Computed values

Crystal  Space group  Case  experiment  Theory  V/N [Å^3/atom]
Na2MgGeSe4  I-4  at 1 GPa  -  HSE  26.6
Br4KRbTl2  P2/m  -  -  r²SCAN0  38.1
Cs2MgSe6Y2Zn  Amm2  -  -  r²SCAN  31.2
BP  Fm-3m  -  BP (F-43m): volume 11.77 Å³/atom (diffraction)  GGA-PBEsol  9.9